Calculated properties

compound; space group; case; expt.; method; remark; result
BeAg2GeSe4; I-42m; -; -; HISS; -; effective mass of electrons 0.17 m_e
CsRbP2F8; No. 5; cell parameters taken from CsRbAs2F8; -; PBEsol+D3(BJ); -; calculated E_gap 4.55 eV
PbGe9; No. 160; -; -; MVS; -; density of states N(E) averaged over approximately EF ± 0.2 eV 0.030 states/eV per atom
KLi2As; No. 160; -; -; PBEsol; -; calculated E_gap 0.23 eV
In2Se; P-3m1; -; -; PET-OMAD-S (machine-learned potential); without LO-TO splitting; highest phonon wavenumber at q = 0 (without LO–TO splitting) 123 cm^-1
3R-niobium diselenide; -; ε_[11-20] = -1.5%, uniaxial; -; optB88-vdW; without LO-TO splitting; highest phonon wavenumber at q = 0 (without LO–TO splitting) 274 cm^-1
WTiC2; No. 174; -; -; HSE06; -; density of states N(E) averaged over approximately EF ± 0.4 eV 0.360 states/eV per atom
RuPdSi2; No. 225; -; -; HSE06; -; mean atomic volume 13.1 Å³ per atom
K2Na2OSe; No. 99; biaxial ε∥ = +1.6%, (100) plane; -; HSE06; -; calculated smallest direct gap 2.669 eV
vacancy-ordered double perovskite rubidium hexachlorostannate; No. 225; ε = +2% along [001], all other strain components zero; unstrained Rb2SnCl6 (Fm-3m): optical gap 4.42 eV (powder, diffuse reflectance); HSE06; -; calculated E_gap 3.87 eV
ZrAu2Al; No. 225; -; -; r2SCAN; -; mean atomic volume 18.0 Å³ per atom
Y2Pt2Sn; No. 71; -; -; PBEsol; -; "min. optical phonon freq. at Γ (imag. as negative) 67.93 cm^-1; total EPC strength λ 0.418; mean free path of electrons at room temperature 5.138 nm"
YAgSeS; No. 156; biaxial ε∥ = -1%, (0001) plane; -; MS-B86bl; -; "E_strained − E_unstrained 1.722 meV/atom; average of the two in-plane principal stresses (tension taken as positive) -1.013 GPa"
Pd2AuZn3; P4/mmm; -; -; revTPSS; doubtful: it includes the strain energy of another functional's geometry; E_form -0.47 eV/atom
Ti3Pt; Pm-3n; -; -; TM; -; density of states N(E) averaged over approximately EF ± 0.2 eV 1.232 states/eV per atom
SrS3 (strontium trisulfide); No. 7; -; -; HSE06; -; calculated E_gap 2.27 eV